| Compound | Symmetry | Case | Functional | Remark | Mean atomic volume [A^3/atom] | expt. |
|---|---|---|---|---|---|---|
| AuAgZn2 | Fm-3m, #225 | - | DFT (PBE) | - | 16.1 | volume 15.60 Å³/atom (diffraction) |
| ScAl2N3 | P3m1 | -1% biaxial strain in the (0001) plane | DFT (PBEsol) | - | 11.5 | - |
| K2AgF4 | I4/mmm, #139 | ε_biax = +1.5% in the (110) plane | DFT (PBEsol) | - | 17.5 | unstrained K2AgF4 (Cmce): volume 17.95 Å³/atom (200 K, diffraction) |
| Cs2SrV4O12 | P4/mmm, #123 | [001] axis strained uniaxially by -1.5% | DFT (r2SCAN) | - | 18.5 | unstrained Cs2SrV4O12 (P4/mmm): volume 18.40 Å³/atom (diffraction) |
| In2GaP3 | Imm2, #44 | [010] axis strained uniaxially by +1.6% | PBEsol+D3 | - | 23.4 | - |
| anduoite (RuAs2) | - | - | DFT (r2SCAN) | - | 16.9 | volume 16.61 Å³/atom (diffraction) |
| SrHg2CO | P3m1 | - | SevenNet-l3i5 (machine-learned potential) | - | 20.4 | - |
| LuBiTa2Se8 | Cm, #8 | - | PET-MAD-S 1.6 (machine-learned potential) | - | 27.8 | - |
| BaSc2SnO6 | R32, #155 | external pressure of 4 GPa | rigid-ion Morse (force field) | - | 12.9 | - |
| MgMnO3 ilmenite | - | - | SevenNet-0 (machine-learned potential) | not the ground state | 10.1 | - |
| CoPd2Au2Cu | Pm | +2% biaxial strain in the (001) plane | EAM (force field) | - | 14.9 | - |
| CaI2 | Pnnm, #58 | [010] axis strained uniaxially by +0.8% | DFT (r2SCAN) | - | 41.8 | - |
| InGaAsSb | P3m1, #156 | ε_biax = -0.8% in the (10-10) plane | SevenNet-l3i5 (machine-learned potential) | - | 29.9 | - |
| Fe2NiP2O8 | P2_1/c, #14 | - | PBE+U | - | 11.8 | - |
| rock-salt MgSe | Fm-3m, #225 | - | PBE+D3 | - | 20.9 | - |
| KScPBr | R3m | - | DFT (r2SCAN) | - | 26.7 | - |
| InCuSe | Cmme, #67 | - | DFT-LDA | - | 28.3 | InCuSe (F-43m): volume 16.16 Å³/atom (diffraction) |
| Nd3Mn6Al2 | I-42m, #121 | - | DFT (PBE) | - | 19.0 | - |
| CeOTe | F-43m | - | DFT (r2SCAN) | - | 25.1 | - |
| Ag5As | R32, #155 | - | PET-OMAD-S (machine-learned potential) | - | 16.9 | - |
| zinc-blende GaSb | F-43m, #216 | ε_biax = +0.75% in the (110) plane | DFT (PBEsol) | - | 29.7 | - |
| TiMn4Al8 | I4/mmm, #139 | - | MACE-MPA-0 (machine-learned potential) | - | 14.2 | - |
| CdZnAsBr | R3m, #160 | - | DFT (PBEsol) | - | 28.2 | - |
| BaAl4 | I4/mmm, #139 | external pressure of 2 GPa | PET-MAD-S 1.6 (machine-learned potential) | - | 22.8 | - |